When intermetallic Ru2Co4NiPt (#10) (under biaxial strain of +3% in the (010) plane, other dimensions fixed) is calculated with PBE (remark: doubtful), the E_strained − E_unstrained is 28.99 meV/atom.
When HfSiO4 (hafnium silicate) (#119) is calculated with SevenNet-l3i5 (machine-learned potential), the volume per atom is 11.5 Å3/atom. In the lab, HfSiO4 (I41/amd) shows a volume of 10.73 Å³/atom (diffraction).
When ordered ZnSe0.5Te0.5 (#156) (at 6 GPa) is calculated with PW91, the calculated smallest valence-to-conduction band gap at the same k-point is 0.847 eV. As measured, ZnSe0.5Te0.5 (alloy, F-43m) at ambient pressure has a band gap of 2.12 eV.
We ran optB88-vdW on the tantalum vanadium ruthenium silicide Ta2VRu3Si3 (#38) (at the lattice parameters of Zr2VRu3Si3) and found that its mean density of states in a window of roughly ±0.2 eV centred on E_F is 0.882 states/eV per atom, its spin polarisation of the electronic states near the Fermi level is 11.60 % and its maximum site-projected spin moment is 0.916 μB.
We ran HSE06 on B3Al2P3As2 (Imm2) and found that its calculated smallest valence-to-conduction band gap at the same k-point is 0.906 eV.
We ran PBE on the cobalt nickel germanide Co2NiGe (#225) and found that its magnetic moment is 0.66 μB per atom.
We ran PET-OMat-S (machine-learned potential) on Na3PO4 (trisodium phosphate) (#121) and found that its lowest q = 0 optical phonon frequency ν_opt (minus sign if imaginary) is 129.5 1/cm.
We ran PBEsol on an isolated sheet of indium gallium selenide In2GaSe3 (uniaxial Δa/a_0 = +1%, with a the shortest lattice vector) and found that its in-plane transverse strain is -0.286 %.
When Pb2ZrTiO6 (PZT 50/50) (#123) (Pmmm prior to relaxation) is calculated with SevenNet-l3i5 (machine-learned potential), the volume per atom is 13.8 Å3/atom.
We ran PET-MAD-S 1.6 (machine-learned potential) on Ga3NPAs (Cm) (-1% biaxial strain in the (001) plane) and found that its volume per atom is 17.4 Å3/atom.
When tetragonal zirconium trialuminide (at 8 GPa) is calculated with PW91, the mean density of states in a window of roughly ±0.2 eV centred on E_F is 0.256 states/eV per atom.
We ran PBEsol on a sheet of GaN and found that its mean nearest-neighbour (NN) spacing is 1.838 Å, its thickness d from the bottommost to the topmost atom is 0.000 Å, its unit-cell parameter a is 3.184 Å and its average nearest-neighbor distance at the 3-coordinate Ga site is 1.838 Å.